Calculated properties

PBEsol run on orthorhombic lithium magnesium nitride, -3% biaxial strain in the (100) plane finished: lattice constant a = 7.270 Å, lattice constant b = 3.376 Å, lattice constant c = 4.840 Å, density = 2.531 g/cm³, mean distance to the nearest neighbour = 2.054 Å, shortest distance from Mg to its first shell of neighbours = 2.085 Å [experiment: LiMgN (Pnma): a = 7.159, b = 3.507, c = 5.014 Å (powder, on the paper's own axes); unstrained LiMgN (antifluorite type): density 2.41 g/cm³]
PBEsol run on Cd₅Se₆Zn (R3, rhombohedral) finished: lattice constant a = 7.361 Å, lattice constant c = 20.84 Å, density = 5.610 g/cm³, mean distance to the nearest neighbour = 2.554 Å